DFT results

3R-MoS2 | DFT-LDA | volume 16.9 Å³/atom; vs measured: volume 17.61 Å³/atom (diffraction)
bulk Janus 3R-MoSSe | PET-OMAD-S+D3(BJ) (machine-learned potential) | volume 17.3 Å³/atom